How well do first-principles methods describe Ba4Sm4Zn3PtO15 (P63mc)?

Volume: expt.: 14.79 Å³/atom (diffraction) | calculated: DFT (r2SCAN) 14.69 Å³/atom